1. BeMg3Te3S (space group Cm): r2SCAN meta-GGA density 3.698 g/cm³, mean nearest-neighbor separation 2.468 Å, unit-cell edge length a 14.32 Å, lattice parameter b 4.251 Å, cell parameter along the c axis 7.439 Å, conventional-cell β 99.79 deg
2. AuCu4 (space group I4/m): SCAN+rVV10 (remark: doubtful: it includes the strain energy of another functional's geometry) heat of formation -0.06 eV per atom
3. CaZn3O4 (calcium zinc oxide) (space group R-3m): r2SCAN meta-GGA (remark: doubtful) direction-averaged hole mass mh (harmonic mean) 0.928 m_e
4. W6AlGe (tungsten aluminum germanide) (space group Pm-3): MACE-MPA-0 (machine-learned potential) lowest zone-center optical phonon frequency (negative if imaginary) 88.66 1/cm
5. rock-salt ZrC (space group Fm-3m): DFT-LDA cell volume per atom 12.4 Å³ per atom; vs experiment: volume = 12.98 Å³/atom (298 K, diffraction)
6. Mo6B3C (space group Amm2): HSE06 hybrid DFT cell volume per atom 11.0 Å³ per atom
7. Li2LaGaO4 (lithium lanthanum gallium oxide) (space group I-42m): r2SCAN meta-GGA (remark: without LO-TO splitting) highest Γ-point phonon frequency 628 1/cm
8. Mg2STe (space group R3m), +4.5% shear, axes [1-100] and [0001]: DFT-LDA energy relative to the unstrained structure 1.914 meV atom⁻¹, σ_shear 0.520 GPa
9. Be3Zn5S8 (beryllium zinc sulfide) (space group P3m1): DFT (PBEsol) Debye temperature from elastic constants 429.0 K
10. CaPdRuGe2 (calcium palladium ruthenium germanide) (space group I-4m2): r2SCAN meta-GGA cell volume per atom 18.2 Å³ per atom
11. Ga2S2Se (space group I4_1md): DFT (PBEsol) heat of formation -0.65 eV per atom
12. Ag2ZnGeTe4 (space group I-42m): DFT (PBEsol) heat of formation -0.10 eV per atom
13. BN (space group Fmm2), +5.4% shear, axes [001] and [010]: DFT-LDA energy relative to the unstrained structure -0.296 meV atom⁻¹, σ_shear -0.196 GPa
14. Sr2AgAuNi2Si4 (space group C222): DFT (PBEsol) lowest zone-center optical phonon frequency (negative if imaginary) 58.07 1/cm
15. intermetallic Ta2Nb3W (space group Cmmm): PET-OMAD-S (machine-learned potential) Voigt–Reuss–Hill shear modulus 28.66 GPa, aggregate Young's modulus Y (VRH) 81.46 GPa, maximum phonon frequency at Γ (simulation cell) 216.3 1/cm, formation energy referenced to the Cmmm phases of Nb5W and Ta5W 5.090 meV atom⁻¹, polycrystalline Poisson's ratio ν (Hill average) 0.421, longitudinal wave speed cL in a polycrystal 3.989 km s⁻¹
16. GeI2 (space group R-3m): DSH calculated lowest direct bandgap 2.854 eV; vs experiment: GeI2 (P-3m1): band gap = 2.59 eV (optical measurement)
17. PdIn2F6 (palladium indium fluoride) (space group Fm-3m): SevenNet-l3i5 (machine-learned potential) heat of formation -1.60 eV per atom
18. PtIrGe2 (platinum iridium germanide) (space group Pmc2_1): HSE06 hybrid DFT heat of formation -0.59 eV per atom
19. CdPb2S3 (space group Immm), +1.6% biaxial strain in the (001) plane: evGW0@r2SCAN calculated band gap 1.26 eV
20. Al4S2TeSe3 (space group P1): SCAN+rVV10 conduction-band effective mass 0.38 m_e
21. Na3HCl2 (space group P-3m1): GAM heat of formation -1.18 eV per atom
22. Au2Al2STeSe2 (space group C2): r2SCAN meta-GGA conduction-band effective mass 0.24 m_e
23. Sr4BrCl3I4 (space group P1): PET-OMat-S (machine-learned potential) (remark: doubtful: it includes the strain energy of another functional's geometry) formation energy referenced to the C2/m phases of SrBrI and SrClI 9.592 meV atom⁻¹
24. intermetallic Pd4Mo (space group R-3m): SCAN+rVV10 cell volume per atom 14.8 Å³ per atom
25. Nb2Mo2VCr3C4 (space group I4mm): HSE06 hybrid DFT calculated band gap 0.00 eV
26. intermetallic HfCu4Ga (space group F-43m): r2SCAN meta-GGA density 10.25 g/cm³, mean nearest-neighbor separation 2.571 Å, unit-cell edge length a 6.879 Å, average of the 16 shortest interatomic distances from the Ga site 2.883 Å
27. intermetallic OsGaIn (space group I4mm): DFT (PBEsol) lowest zone-center optical phonon frequency (negative if imaginary) 122.2 1/cm
28. intermetallic PtPd3 (space group Cmmm): PET-OMAD-S (machine-learned potential) incompressibility 224 GPa
29. rhombohedral Sb (space group R-3m), +2.25% shear strain between [1-100] and [0001]: DFT-LDA (remark: without LO-TO splitting) highest Γ-point phonon frequency 147 1/cm; vs experiment: unstrained Sb (R-3m): highest zone-centre phonon = 150.8 cm⁻¹ (single crystal, 290 K, femtosecond pump-probe reflectivity)
30. KNbO3 (space group P4mm): DFT-LDA lowest zone-center optical phonon frequency (negative if imaginary) -87.92 1/cm
31. MgCd5S2Te4 (space group P3m1), external pressure of 1.5 GPa: r2SCAN+D3(BJ)-ATM cell volume per atom 30.1 Å³ per atom
32. Hf3PtS3Se5 (space group P3m1), -2% biaxial strain in the (0001) plane: rVV10 (remark: without LO-TO splitting) highest Γ-point phonon frequency 315 1/cm